1. BaSrRu2O6 (Imm2), +1.5% uniaxial strain along [010]: DFT (PBEsol) computed bandgap energy 0.00 eV
2. alpha-Sr3P2O8 (R-3m), -1% uniaxial strain along [11-20]: DFT (r2SCAN) a 5.396 angstrom, c-axis lattice parameter 19.86 angstrom, D_calc 4.537 g/cm³, ⟨dNN⟩ 1.758 angstrom, distance from strontium to the closest atom in its first coordination shell 2.446 angstrom, maximum first-shell bond length around strontium 2.757 angstrom; vs lab value: unstrained Sr3P2O8 (trigonal, R-3m): density = 4.53 g/cm³; unstrained Sr3P2O8 (R-3m): a = 5.39, c = 19.785 Å (diffraction)
3. MgHgF3 (Pm-3m): AM05+U density of states within about 0.2 eV of the Fermi energy 0.426 states/eV per atom
4. Co3 Ge1 Pt1 Si3 (R3), (11-20) biaxial strain, ε∥ = +1.5%, ε⊥ = 0: PET-OMat-S (machine-learned potential) ΔE vs. the undeformed cell 7.065 meV per atom, average in-plane stress (tensile positive) 5.796 GPa
5. Br1 P1 Ti1, 2D sheet, uniaxially strained in-plane by +3%, normal to a shortest lattice vector, remaining dimensions unchanged: optB88-vdW (remark: doubtful) density of states within about 0.2 eV of the Fermi energy 0.152 states/eV per atom
6. Hg2 S1 Te2 Zn1 (P3m1), constrained to the Cd2ZnSTe2 lattice: DFT (PBE) elastic tensor component C44 13.40 GPa, Poisson's ratio from the Hill-averaged bulk and shear moduli 0.381, longitudinal acoustic velocity (polycrystalline average) 2.876 km/s, speed of sound (shear waves, polycrystal) 1.263 km/s, Debye temperature (elastic) 135.6 K
7. iron antimonide (FeSb2) (Pnnm), constrained to the RuSb2 lattice: TPSS net spin moment 0.27 Bohr magnetons per atom
8. Ge1 S2 (Pa-3): r2SCAN+D3(BJ) (remark: doubtful: it includes the strain energy of another functional's geometry) energy relative to the I-42d phase 423.8 meV per atom
9. Ge1 Si3 (P-4m2), +1.5% isotropic strain within the (100) plane: DFT (PBE) (remark: without LO-TO splitting) ω_max(Γ) 470 cm^-1; vs lab value: Si0.75Ge0.25 (diamond-type random alloy, Fd-3m): highest zone-centre phonon = 502 cm⁻¹ (film, 300 K, Raman scattering)
10. Ba1 Mg1 O7 Te2 (Ama2): DFT (r2SCAN) computed bandgap energy 2.71 eV
11. Fe2Co2PtNi3 intermetallic (Pmm2), uniaxially strained by -1.6% along [100]: DFT (PBE) maximum first-shell bond length around platinum 2.626 angstrom, average transverse strain 0.620 %
12. PtCdGa4Bi4 (C222), at 4.5 GPa: DFT-LDA computed bandgap energy 0.00 eV
13. tantalum niobium phosphide (TaNb3P4) (Pmm2): DFT (PBE) (remark: doubtful) density of states within about 0.2 eV of the Fermi energy 0.114 states/eV per atom
14. H1 Na1 O7 P2 Zn1 (P-1), uniaxially strained by +3% along [100]: DFT (PBE) (remark: doubtful) harmonic mean of the directional hole effective masses 5.300 m_0
15. Ni4GaAl3 intermetallic (P4/mmm): TPSS density of states within about 0.2 eV of the Fermi energy 0.414 states/eV per atom
16. CuF2, sheet: hybrid DFT (HSE06) largest atomic spin magnetic moment 0.809 μB
17. Pb1 S6 Sn1 Sr1 Ti1 (F-43m): DFT (PBE) density of states within about 0.2 eV of the Fermi energy 0.275 states/eV per atom
18. hafnium nickel silicide (HfNiSi) (F-43m), -0.75% isotropic strain within the (001) plane: DFT (PBE) computed bandgap energy 0.65 eV
19. GeHfO3 (Pm-3m): SevenNet-l3i5 (machine-learned potential) heat of formation -2.13 eV atom⁻¹
20. Nb2AlC MAX phase (P6_3/mmc), +0.8% isotropic strain within the (11-20) plane: DFT (PBEsol) density of states within about 0.2 eV of the Fermi energy 0.403 states/eV per atom, ΔE vs. the undeformed cell 2.051 meV per atom, average in-plane stress (tensile positive) 2.901 GPa
21. Sn2Si5Ge7 (Imm2), Imm2 order with 29% unlike pairs: DFT (r2SCAN) a 4.034 angstrom, cell parameter along the b axis 28.34 angstrom, c-axis lattice parameter 5.688 angstrom, D_calc 4.527 g/cm³, ⟨dNN⟩ 2.426 angstrom
22. magnesium zinc fluoride (MgZnF4) (P-42_1m), +1% isotropic strain within the (001) plane: SevenNet-0+D3(BJ) (machine-learned potential) mean atomic volume 11.7 A^3/atom
23. C1 S1 Tl2 (R-3m): PET-MAD-S 1.6 (machine-learned potential) mean atomic volume 19.3 A^3/atom
24. Ba3Sn2 intermetallic (P4_32_12), uniaxially strained by -1% along [001]: DFT-LDA harmonic mean of the directional hole effective masses 0.793 m_0, ΔE vs. the undeformed cell 0.643 meV per atom, uniaxial stress (tension positive) -0.528 GPa
25. SrCaBi (I4/mmm): SevenNet-0 (machine-learned potential) heat of formation -0.72 eV atom⁻¹
26. Ag1 B2 C2 Li1 (P-3m1): DFT (PBE) density of states within about 0.2 eV of the Fermi energy 0.040 states/eV per atom
27. aluminum zirconium carbide (Al4ZrC4) (P-3m1), uniaxially strained by +2% along [1-100]: DFT (r2SCAN) mean atomic volume 11.9 A^3/atom
28. VSn2Se6 (P-3m1), +2.25% shear strain between [1-100] and [0001]: PBE+D3(BJ) density of states within about 0.2 eV of the Fermi energy 0.365 states/eV per atom, spin polarization P close to the Fermi level 69.03 %, largest atomic spin magnetic moment 1.451 μB, ΔE vs. the undeformed cell 0.425 meV per atom, σ_shear 0.250 GPa
29. WMoSi4 (C2/m): WC computed bandgap energy 0.00 eV
30. cadmium zinc telluride (Cd4ZnTe5) (Imm2), -1.5% isotropic strain within the (001) plane: DFT (PBE) conduction-band effective mass 0.06 m_0
31. tin platinum selenide (SnPtSe4) (P2/c), uniaxially strained by -0.8% along [010]: rev-vdW-DF2 (remark: doubtful: the gap is so narrow that the bands may be crossed or inverted) computed smallest valence-to-conduction band gap at the same k-point 0.055 eV
32. Ag1 Br2 F3 Na4 (Immm), uniaxially strained by +1% along [010]: PET-MAD-S 1.6+D3(BJ) (machine-learned potential) ΔE vs. the undeformed cell 0.322 meV per atom, uniaxial stress (tension positive) 0.567 GPa